Formula  Symmetry  Case  Theory  Remark  Calculated widest gap in the density of states around E_F [eV]  Calculated energy separation between the highest filled and lowest empty states [eV]  measured
delafossite AgInO2  R-3m  P substituting for In, 1 in 7  HISS  -  1.886  0.000  undoped AgInO2 (3-layer polytype, R-3m): band gap = 2.05 eV (powder, diffuse reflectance)
β-BiNbO4  -  Ag atom occupying a Bi lattice site (6-fold site), 1 in 4  r²SCAN  -  2.198  0.598  BiNbO4 (P-1): optical gap = 3.36 eV (at an unstated temperature, by diffuse reflectance, on a polycrystal)
K2ZnBr4  P21/m  -  HSE  -  4.939  4.939  -
WAlO4  C2/m  Sn atom occupying an Al lattice site, 1 in 8  r²SCAN  doubtful: the cells may differ in a second way, such as a distortion that only some of them made, so their differences needn't come from the stated change  1.341  0.000  -